First-principles data

compound, space group, system, theory, remark, result, measured
Sn3S2Se, "C2/m, monoclinic", +2% strain applied along the [001] axis, rSCAN, -, hole conductivity effective mass (directional harmonic mean) 0.130 m_e, -
LiAlBr4, P-4m2, -, PBE+D3(BJ), -, "density 3.988 g/cm3; average nearest-neighbour interatomic distance 2.491 Å; unit cell dimension a 4.339 Å; c-axis length 7.819 Å; ⟨d_NN⟩ (Br site, 2-fold coordination) 2.491 Å", -
ordered RuSn0.5Si0.5, "P-6m2, hexagonal", same cell size and shape as Fe2SnSi, PBE, -, DOS near E_F (about ±0.4 eV) 1.058 states/eV per atom, -
MnCoP, "P-62m, hexagonal", -, PBEsol, -, DOS near E_F (about ±0.2 eV) 0.555 states/eV per atom; spin polarisation in the vicinity of the Fermi level -40.13 %; highest spin magnetic moment among all atomic sites 2.748 μ_B, -
BaCuV2F11, "I4/m, tetragonal", -, r2SCAN, -, net magnetization 0.20 μB per atom, -
TiTa2V5C4, "P3m1, trigonal", biaxially strained by -4.5% in the (0001) plane, r2SCAN, -, DOS near E_F (about ±0.4 eV) 0.483 states/eV per atom, -
zinc silicon nitride (ZnSiN2), "R3m, rhombohedral", -, TASK, -, electron effective mass 0.26 m_e, -
MnRu2Ge, "Fm-3m, cubic", -, PW91, not the ground state, net magnetization 0.76 μB per atom, -
Zr3Fe4Sb2, "P-62m, hexagonal", -, PET-OMAD-S (machine-learned potential), -, cell volume per atom 16.4 A^3/atom, -
orthorhombic MgSiN2, Pna21, "+2% uniaxial strain along [100], other dimensions held", HSE06@PBE, -, calculated E_g (direct) 5.581 eV, "MgSiN2 (Pna21): smallest direct gap = 6.35 eV (film, optical transmittance)"
magnesium selenate (MgSeO4), "Cmcm, orthorhombic", same cell size and shape as MgSO4, HSE06@PBE, -, calculated band gap 5.21 eV, -
BaHgFeAs2, "F222, orthorhombic", -, PBE, -, cell volume per atom 24.4 A^3/atom, -
W2Mo2Se3STe4, -, "sheet, +0.5% biaxial strain in its plane", PBE, doubtful, electron affinity χ 4.26 eV, -
CsKH4SO5, "Cm, monoclinic", -, PBEsol+D3(BJ), -, electron effective mass 0.99 m_e, -
SnAs2Se4, -, "2D slab, same cell size and shape as SnSc2Se4", HSE06, -, calculated band gap 0.45 eV, -
TaCu, "Pm-3m, cubic", -, LAK, -, ΔE_f 0.20 eV per atom, -
palladium monosilicide (PdSi), "Fm-3m, cubic", -, PET-OMAD-S (machine-learned potential), -, cell volume per atom 15.4 A^3/atom, PdSi (Pnma): volume = 14.65 Å³/atom (diffraction)
half-Heusler TaFeSb, -, -1.5% strain applied along the [110] axis, PBE, -, "softest optical mode frequency at q = 0 (negative if unstable) 174.1 cm-1; relative permittivity ε_r (electronic contribution, averaged over directions) 21.36; static refractive index n(0) averaged over directions 4.622", -
delta′-NbN, P63/mmc, started as NiAs type, MS2, doubtful: it includes the strain energy of another functional's geometry, total energy with respect to the P63/mmc structure 156.8 meV/atom, -
VMnC, "I-4m2, tetragonal", -, PET-OMat-S (machine-learned potential), -, ΔE_f -0.21 eV per atom, -
Au2GeS3, "Imm2, orthorhombic", -, PBEsol, -, density 7.290 g/cm3; average nearest-neighbour interatomic distance 2.319 Å; unit cell dimension a 4.060 Å; lattice constant b 11.37 Å; c-axis length 5.553 Å; shortest interatomic distance involving Au 2.387 Å, -
AgAlSSe, "R3m, rhombohedral", -, MACE-MPA-0 (machine-learned potential), -, c44 8.88 GPa; Hill-averaged Poisson ratio 0.395; polycrystalline longitudinal sound velocity 3.758 km/s; polycrystalline shear wave velocity 1.567 km/s; Debye temperature from elastic wave velocities 182.4 K, -
Hg2ZnTe3, "C2, monoclinic", -0.5% strain applied along the [100] axis, PBE, -, cell volume per atom 31.9 A^3/atom, -
tetragonal lead(II) titanate, "P4mm, tetragonal", "(110)-plane biaxial strain: -1.5%, cell clamped out of plane", PET-OMat-S (machine-learned potential), doubtful: it relaxed to a cell whose proportions differ from the given one's by over 8%, strain energy E_s 3.551 meV/atom; mean in-plane stress (negative in compression) -2.839 GPa, -
elemental barium (Ba), "Im-3m, cubic", -, PBEsol, -, DOS near E_F (about ±0.4 eV) 1.411 states/eV per atom; VRH shear modulus G 6.34 GPa; isotropic Young's modulus in the Voigt–Reuss–Hill (VRH) scheme 15.48 GPa; c11 12.80 GPa; c12 7.52 GPa; c44 11.23 GPa, "shear modulus = 4.9 GPa (bcc), Young's modulus = 12.8 GPa (bcc), C11 = 12.6 GPa (single crystal), C12 = 8 GPa (single crystal), C44 = 9.5 GPa (single crystal)"
ScInAlN3, "I4mm, tetragonal", -, GW (G0W0@PBEsol), -, calculated E_g (direct) 2.139 eV, -
Mn3Ni6InGa2, "P-3m1, trigonal", biaxially strained by -2.4% in the (0001) plane, MACE-MPA-0 (machine-learned potential), -, cell volume per atom 12.6 A^3/atom, -
tin monophosphide (SnP), "Fm-3m, cubic", same cell size and shape as SnAs, AM05, -, DOS near E_F (about ±0.2 eV) 0.349 states/eV per atom; ⟨v_F⟩ 13.15 10⁵ m/s, -
VMoSeTe3, -, 2D slab, PBE, -, net magnetization 0.16 μB per atom, -
potassium metaniobate (KNbO3), "Pm-3m, cubic", -, PBEsol, -, unit cell dimension a 3.984 Å; density 4.728 g/cm3; average nearest-neighbour interatomic distance 2.157 Å; shortest interatomic distance involving Nb 1.992 Å, "a = 4.007 Å (perovskite, single lattice constant given, cubic cell implied), density = 4.634 g/cm³ (cubic perovskite, calculated from crystal structure)"
Ga, I-43d, -0.8% uniaxial strain along [111], PBEsol, -, DOS near E_F (about ±0.2 eV) 0.394 states/eV per atom; strain energy E_s -0.043 meV/atom; axial stress under uniaxial loading (tensile positive) -0.003 GPa, -
orthorhombic WSnO4, -, -, LDA, -, cell volume per atom 13.1 A^3/atom, volume = 13.65 Å³/atom (diffraction)